1. ZnAl3C3 (space group R3m), (11-20) surface, 8.4 Å film: PBEsol theoretical band gap 0.00 eV
2. HfSn3Se2S6 (space group C2/m): r2SCAN+rVV10 energy of formation -0.81 eV per atom
3. VGe3 (space group Pm-3n): PBE lattice constant a 5.098 Å
4. tiemannite (HgSe), (110) slab, 6.5 Å film: PBEsol theoretical smallest direct gap 0.660 eV [expt.: bulk HgSe (F-43m): band gap = 0.0 eV (zero-gap material)]
5. laitakarite (Bi4Se3), Sb_Bi center (next to 6 Se), 1 in 16: LDA theoretical gap between filled and empty levels 0.000 eV
6. zircon-type HfSiO4 (110), 7.0 Å film: PBE electron affinity 3.61 eV
7. In2NAs (space group P3m1), (11-20) surface, 7.9 Å film: PBE theoretical band gap 0.38 eV
8. GeSiN2O (space group Cc), (010) surface, 5.6 Å film: PBEsol electron affinity 4.34 eV
9. Be24HfMn (space group C2/m), neutral Be vacancy (site 1 of 10), 26-atom cell: PBE mean outward shift of the defect site's first shell of neighbours -0.017 Å, largest shift of a host atom 0.050 Å
10. α-SnSe, 2D slab, 3 layers: rev-vdW-DF2 ionization potential 4.55 eV [expt.: SnSe (orthorhombic (GeS-type, Pnma)): ionisation energy = 4.92 eV ((100) face, XPS secondary cut-off)]
11. WMo2 (001) (space group Cmcm), 11.1 Å film: r2SCAN (remark: doubtful: it includes the strain energy of another functional's geometry) surface energy 3.19 J/m²
12. ordered Sn0.25Ge0.75S0.5Se0.5 (space group Pm), 2D slab, 2 layers: rVV10 mean distance to the nearest neighbour 2.540 Å, height between the outermost atoms 8.553 Å, mean spacing of the layers 5.697 Å
13. FeB-type ZrSi, under -0.75% of biaxial strain in the (010) plane: PBEsol density of states within about 0.4 eV of the Fermi level 0.318 states/eV per atom
14. rhombohedral LaCoO3 (11-20), 8.1 Å film: r2SCAN ionization potential 5.28 eV
15. clausthalite (PbSe), Ga_Pb center, 1 in 16: r2SCAN lattice constant a 6.144 Å, mean distance from the doped site to its 6 nearest neighbours 2.937 Å, change in volume per atom -1.662 %
16. Sb2SeTe2 (space group R3m), 2D slab, 3 layers: PBE+D3(BJ) (remark: doubtful) ionization potential 5.27 eV
17. Li3PSeS3 (space group Cm): PBE energy of mixing from Li3PS4 and Li3PSe4 in the I-42m structure 2.542 meV/atom
18. ScTaCo2 (space group P4/mmm): PBE density of states within about 0.4 eV of the Fermi level 0.817 states/eV per atom, spin polarisation near the Fermi level 22.86 %, largest spin moment on one atom 1.035 μB
19. Ta2V3Si (space group P6_3/mmc): PBEsol density of states within about 0.4 eV of the Fermi level 0.967 states/eV per atom
20. YC6 (space group P6_3/mmc): r2SCAN density of states within about 0.4 eV of the Fermi level 0.206 states/eV per atom
21. In3Ga2AlP6 (100) (space group C2), 18.0 Å film: PBEsol ionization potential 5.34 eV
22. KNi2Se2 (space group I4/mmm), Mn_Ni center, 1 in 10: r2SCAN density of states within about 0.4 eV of the Fermi level 0.656 states/eV per atom, spin polarisation near the Fermi level -27.11 %, net spin moment of the cell 14.35 μB, largest spin moment on one atom 3.924 μB
23. WC-type NbN (11-20) (space group P-6m2), 10.3 Å film: revPBE (remark: doubtful: it includes the strain energy of another functional's geometry) surface energy 2.71 J/m²
24. SnSiO4 (space group C2221), (110) surface, 10.2 Å film: PBEsol electron affinity 5.83 eV